First-principles data

| formula | symmetry | theory | result | lab value |
|---|---|---|---|---|
| ScSbO4 | I-4 | PBEsol | calculated density 2.429 g/cm3; mean NN distance 1.890 angstrom; cell parameter a 6.022 angstrom; cell length c 8.697 angstrom; Sb-site bond length averaged over the 4 nearest neighbours 1.877 angstrom | - |
| monoclinic LaLuSi2O7 | C2 | PBEsol | calculated density 5.437 g/cm3; mean NN distance 1.752 angstrom; cell parameter a 7.024 angstrom; b-axis lattice constant 9.031 angstrom; cell length c 4.725 angstrom; β angle of the conventional unit cell 100.8 ° | - |
| monoclinic Ag9In2Ga | P2/m | PBEsol | calculated density 10.16 g/cm3; mean NN distance 2.840 angstrom; cell parameter a 5.792 angstrom; b-axis lattice constant 4.152 angstrom; cell length c 9.063 angstrom; β angle of the conventional unit cell 107.8 ° | - |
| hexagonal vanadium diboride | - | PBE | calculated density 5.094 g/cm3; mean NN distance 1.922 angstrom; cell parameter a 2.999 angstrom; cell length c 3.037 angstrom; V-site bond length averaged over the 12 nearest neighbours 2.303 angstrom | density 5.1 g/cm³ (hexagonal, X-ray), a = 2.997, c = 3.056 Å (powder, 300 K, X-ray diffraction) |